Calculated properties

Pr3Ga3Ge2O10S3 (P-62c); HSEsol; ΔHf -2.30 eV atom⁻¹
B1 lithium hydride; rVV10 (remark: without LO-TO splitting); highest optical phonon frequency at Γ 557 cm-1 [observed: highest zone-centre phonon 590.4 cm⁻¹ (zone-centre TO phonon)]
tungsten (#229); MS2; bulk modulus B 333 GPa [observed: bulk modulus 311 GPa (bcc)]
cesium arsenide (#185), geometry from r2SCAN plus rVV10 nonlocal correlation; CAM-B3LYP; calculated min. direct gap 2.92 eV